Calculated properties

Ac1 Br1 O8 Tc2 (C2/m, monoclinic) / DFT-r2SCAN / mean atomic volume: 22 Å³/atom
Pb4GaSb3O13 (R3m) / DFT-r2SCAN / mean atomic volume: 14 Å³/atom
10H-PbI2 (P3m1, trigonal) / r²SCAN+rVV10 / mean atomic volume: 42 Å³/atom; vs observed: PbI2 (R-3m): volume = 41.84 Å³/atom (diffraction)
C7H14N2O4 (P-1, triclinic) / r²SCAN+rVV10 / mean atomic volume: 8 Å³/atom
Cu1 Ru1 Zn1 (P4/nmm, tetragonal) / DFT-r2SCAN / mean atomic volume: 13 Å³/atom
Au1 Mg3 Zn8 (R3m, rhombohedral) / DFT-r2SCAN / mean atomic volume: 16 Å³/atom
Ga2 Ge3 Yb1 (Cmc2_1, orthorhombic) / DFT-r2SCAN / mean atomic volume: 21 Å³/atom; vs observed: volume = 21.68 Å³/atom (diffraction)
Cr1 F6 Zn2 (P2_1/c, monoclinic) / r²SCAN+U / mean atomic volume: 13 Å³/atom
Ag1 Mg5 O6 (C2/m, monoclinic) / DFT-r2SCAN / mean atomic volume: 10 Å³/atom
C14H13NO (Pc, monoclinic) / r²SCAN+rVV10 / mean atomic volume: 9 Å³/atom
Ce1 Pt2 Zn1 (P6_3/mmc, hexagonal) / DFT-r2SCAN / mean atomic volume: 20 Å³/atom
Ba1 K1 P1 Se4 (Pnma, orthorhombic) / r²SCAN+rVV10 / mean atomic volume: 31 Å³/atom; vs observed: volume = 30.97 Å³/atom (diffraction)
SnV3O8 (P1) / r²SCAN+U / mean atomic volume: 10 Å³/atom
C6H16Cl4MnN2 (P2_1/m, monoclinic) / r²SCAN+rVV10 / mean atomic volume: 10 Å³/atom; vs observed: volume = 10.61 Å³/atom (296 K, diffraction)
Co5 P3 Tm1 (Pnma, orthorhombic) / DFT-r2SCAN / mean atomic volume: 12 Å³/atom
Fe1 Ni1 Te2 (P-4m2, tetragonal) / r²SCAN+rVV10 / mean atomic volume: 23 Å³/atom
Ti3Ni4Zn2 (P-3m1) / DFT-r2SCAN / mean atomic volume: 13 Å³/atom
Cd2 La1 O2 Sb2 U1 (P4mm, tetragonal) / DFT-r2SCAN / mean atomic volume: 23 Å³/atom
Fe1 Mn3 Rh12 (P4/mmm, tetragonal) / DFT-r2SCAN / mean atomic volume: 14 Å³/atom
La2 Ni1 Pt1 (P2_1/m, monoclinic) / DFT-r2SCAN / mean atomic volume: 24 Å³/atom
Au4 Bi2 Ge1 (P2_1/m, monoclinic) / DFT-r2SCAN / mean atomic volume: 23 Å³/atom
Ag2 Al1 Au4 (Cmmm, orthorhombic) / DFT-r2SCAN / mean atomic volume: 17 Å³/atom
Am1 K1 O8 W2 (C2/m, monoclinic) / DFT-r2SCAN / mean atomic volume: 14 Å³/atom
Hf2 Ni7 (C2/m, monoclinic) / DFT-r2SCAN / mean atomic volume: 12 Å³/atom